spin-polarised G0W0@HSE06 predicts that tetragonal ferrous chromite has an onset of empty d states above EC in HSE06-based G0W0 of 0.00 eV.

DFT-r2SCAN predicts that Mn2Ga3 (P-3m1, #164) (remark: the magnetic order is undecided) has a net magnetic moment μ of 1.32 μB/atom.

DFT-r2SCAN gives L12 trinickel silicide a net magnetic moment μ of 0.00 μB/atom.

DFT-r2SCAN gives the (011) surface of Ti2AsH (Cmcm) a specific surface energy of 1.41 J/m^2.

DFT-r2SCAN gives the (112) surface of Fe3Co4 (I4/mmm) a work function φ of 4.46 eV.

G0W0@HSE06 gives Ba2Ta2O7 (Cmcm) a minimum direct G0W0 band gap (HSE06 starting point) of 5.30 eV and a difference between the lowest direct and fundamental band gaps (E_dir − Eg) from G₀W₀ on top of HSE06 of 0.00 eV.

r2SCAN+U predicts that SrCrF4 (I4/mcm, #140) has a compression modulus of 72 GPa.

DFT-r2SCAN predicts that Ba9Sc2Si6O24 (R-3, #148) has a shear modulus G of 52 GPa and a Young's modulus E of 132 GPa.

r2SCAN+U gives perovskite CaMoO3 a compression modulus of 178 GPa.

DFT-r2SCAN gives Ge(TeO3)2 (P21/c) an average volume per atom of 15.3 Å^3/atom. Experimentally, it has a volume of 14.81 Å³/atom (293 K, diffraction).

r2SCAN+rVV10 gives K2Ag2SnSe4 (P2/c) a density ρ of 4.89 g/cm^3, a signed distance to the hull of all other phases (positive above) of -2 meV per atom and a cohesive energy of the solid of 3.24 eV atom⁻¹. In experiments on K2Ag2SnSe4 (monoclinic), the density is 4.845 g/cm³ (single crystal, X-ray density).

r2SCAN+rVV10 predicts that CaAs3 (P-1, #2) has an average volume per atom of 22.9 Å^3/atom. Experiment gives it a volume of 22.86 Å³/atom (diffraction).